| crystal | symmetry | functional | cell length a [angstrom] | c-axis length [angstrom] | lab value |
|---|---|---|---|---|---|
| SnP2S6 | No. 146 | r²SCAN | 6.074 | 20.298 | a = 5.999, c = 19.424 Å (layered rhombohedral R3, hexagonal setting) |